Simulation summary

## BiCo7O12 (space group Im-3)
PBE+U results
a: 7.204 Å

## Co3Ag (space group P-6m2)
DFT (PBEsol) results
magnetic moment: 1.19 μ_B/atom

## ordered Cd$_{0.25}$Zn$_{0.75}$O (space group Cm), +2% strain applied along the [100] axis
HSE06@PBE results
calculated direct gap E$_{g}$,dir: 1.847 eV
measured: Cd0.25Zn0.75O (alloy, P63mc): band gap = 2.46 eV (film, near-band-edge luminescence)

## Sr$_{2}$HfZrO$_{6}$ (strontium hafnium zirconium oxide) (space group Fm-3m), P = 3 GPa
DFT-LDA results
cell volume per atom: 13.4 Å³/atom

## Cd$_{3}$ZnPbSeTe$_{4}$ (space group C222)
PET-OMat-S (machine-learned potential) results
remark: without LO-TO splitting
highest optical phonon frequency at Γ: 161 cm⁻¹

## LiCoO2 (space group P4/mmm)
DFT (PBE) results
enthalpy of formation: -1.26 eV per atom
measured: LiCoO2 (R-3m): formation enthalpy = -679.6 kJ/mol, or -1.761 eV/atom (powder, 300 K)

## Mn-Co-Pd-Ni compound MnCoPdNi (space group Pmm2)
DFT (PBE) results
magnetic moment: 1.59 μ_B/atom

## hexagonal Laves phase TiFe$_{2}$, +2% strain applied along the [11-20] axis
MACE-MPA-0 (machine-learned potential) results
strain-induced change in total energy: 2.871 meV/atom
uniaxial stress (+ tensile, − compressive): 3.602 GPa